DFT results

formula, space group, system, expt., functional, remark, result
rubidium silver nickel fluoride (RbAgNiF5), Imma, -, -, PBE+U, -, total magnetic moment per atom 0.12 μB per atom
δ-HAlO2, Pmn21, -, -, PBE+D3(BJ), -, theoretical min. direct gap 5.967 eV
AlB5N6, P-62m, (0001)-plane biaxial strain: +1.5%, -, DFT (LDA), -, theoretical min. direct gap 3.142 eV
marcasite-type ruthenium diarsenide, Pnnm, (001)-plane biaxial strain: +2.4%, "unstrained RuAs2 (Pnnm): optical gap = 0.8 eV (300 K, direct, approximate)", HSE06@PBE, -, theoretical bandgap energy 0.98 eV
NbOS, Cmmm, under an applied pressure of 9 GPa, -, PW91, -, density of states within about 0.2 eV of the Fermi energy 0.500 states/eV per atom
ZrSiC2, P63mc, -, -, r2SCAN+rVV10, -, volume 13.3 Å3/atom
copper zinc oxide (CuZn5O6), Cm, -, -, MACE-MPA-0 (machine-learned potential), -, volume 12.4 Å3/atom
niobium phosphide, I41md, +0.8% axial strain in the [110] direction, "unstrained NbP (non-centrosymmetric tetragonal, I41md): band gap = 0 eV (metallic, no gap)", DFT-PBE, -, theoretical bandgap energy 0.00 eV
calcium bismuth niobium oxide (Ca2BiNbO6), P4/mmm, -, -, DFT-PBE, -, volume 15.2 Å3/atom
cubic strontium hafnate, -, under an applied pressure of 5 GPa, -, PET-OMat-S (machine-learned potential), without LO-TO splitting, maximum zone-center phonon frequency (no LO-TO splitting) 604 cm⁻¹
Ag6GeCrS8, Pm, "+2% biaxial strain in the (010) plane, other dimensions held", -, DFT-PBEsol, -, theoretical min. direct gap 0.529 eV
Rb3Sb2Cl9, P321, -, -, PBE0@PBE, -, theoretical bandgap energy 3.63 eV
gold iron selenide (AuFeSe2), R3m, -, -, DFT-PBE, -, density of states within about 0.2 eV of the Fermi energy 1.087 states/eV per atom; average band velocity magnitude at EF 2.194 10⁵ m/s; DOS spin polarization near EF -43.25 %; largest on-site spin moment 3.179 Bohr magnetons
ordered Si0.5Ge0.5Se0.5S1.5, P1, -, -, HSE06@PBE, -, theoretical bandgap energy 2.93 eV
Hf2SnS3Se3, -, "atomically thin sheet, +3% equibiaxial in-plane strain", -, DFT-PBEsol, -, directionally averaged hole effective mass (harmonic mean) 0.254 m_0
SrMgTi2O6, I4mm, -, -, rSCAN, doubtful, directionally averaged hole effective mass (harmonic mean) 1.436 m_0